Computed values

Within PBE, Cu3Au-type VPt3 (without spin polarization) is found to have a V/N of 15.0 Å3/atom. In the lab, VPt3 (Pm-3m) shows a volume of 14.59 Å³/atom (diffraction). Within r²SCANh, monoclinic Li2AuCl3 (space group P2/c) is found to have a V/N of 19.5 Å3/atom. hexagonal hafnium tribromide (space group P63/mcm) was studied in rVV10, where its V/N equals 30.4 Å3/atom. rhombohedral Cs2Cu3ZrF12 (space group R-3m) was studied in r²SCAN, where its V/N equals 16.8 Å3/atom. When it is measured, the volume is 16.79 Å³/atom (292 K, diffraction).